Simulation summary

formula, space group, system, lab value, method, remark, result
H₈NC₃Cl, "P2₁/c, #14", "+2.4% strain along the [010] axis, no transverse cell relaxation", -, DD-RSH-CAM, -, theoretical minimum direct band gap 9.467 eV
Pt-Zn compound Pt₅Zn, "P4/mmm, #123", -, -, AM05, doubtful: it includes the strain energy of another functional's geometry, ΔHf -0.18 eV atom⁻¹
C₁₂H₁₂N₂Te₂, "P-1, #2", -, -, HSE06+D3, -, theoretical minimum direct band gap 2.266 eV
Mg₆MnAs₂ (magnesium manganese arsenide), "P-62m, #189", P-62m atomic arrangement with 42% mixed pairs, -, MACE-MPA-0 (machine-learned potential), not the ground state, ΔHf -0.14 eV atom⁻¹
CaCdV₂O₇ (calcium cadmium vanadium oxide), "C2, #5", -, -, PET-OMAD-S (machine-learned potential), -, shear modulus (VRH average) 27.23 GPa; polycrystalline Young's modulus (Hill) 73.58 GPa; Poisson's ratio (Hill) 0.351; polycrystalline P-wave velocity 5.531 km/s; transverse acoustic velocity vT in polycrystalline form 2.649 km/s; Debye characteristic temperature from elastic data 365.8 K
Ta₂NbN₃ (tantalum niobium nitride), "P-6, #174", -, -, PET-OMat-S (machine-learned potential), -, lowest optical phonon frequency at Γ (imaginary shown as negative) 153.9 cm⁻¹
cadmium selenide, "P6₃/mmc, #194", -, CdSe (P63mc): volume = 28.05 Å³/atom (diffraction), r2SCAN, -, volume per atom 23.2 Å³ per atom
C₁₀H₄F₂O₂S, "Pnma, #62", -, -, HSE06+D3, -, theoretical band gap 4.51 eV